First-principles data

1. rhombohedral Ir2Sc4Li (R-3m): HSE03 computed energy gap 0.0 eV
2. tetragonal Al2SbBi (P-4m2), on the lattice of Ga2SbBi: DFT (PBEsol) bulk modulus B 52 GPa
3. monoclinic HfPbSiO5 (C2/c), +1.5% biaxial strain in the (100) plane, other dimensions held: HSE06 hybrid DFT computed lowest direct band-gap energy E_dir 4.918 eV, harmonic mean of the directional hole effective masses 1.277 m0
4. CO2 phase III, +0.75% biaxial strain in the (010) plane: r²SCAN+D3(BJ) average volume per atom 14 Å³/atom [observed: unstrained CO2 (Pa-3): volume = 14.82 Å³/atom (150 K, diffraction)]
5. Rb3NbO4 (I-42m): DFT (PBEsol) enthalpy of formation -2.2 eV/atom
6. monoclinic C10H4Br2N4S4 (P2_1/c), at 1 GPa: r²SCAN+D3(BJ) average volume per atom 14 Å³/atom [observed: C10H4Br2N4S4 (P21/c) at ambient pressure: volume = 15.41 Å³/atom (296 K, diffraction)]
7. orthorhombic Au2Ta (Immm): r2SCAN meta-GGA average volume per atom 17 Å³/atom
8. TiNbRh6In4 (Fmmm): DFT (PBEsol) (remark: doubtful: it relaxed to a cell whose proportions differ from the given one's by over 8%) average volume per atom 16 Å³/atom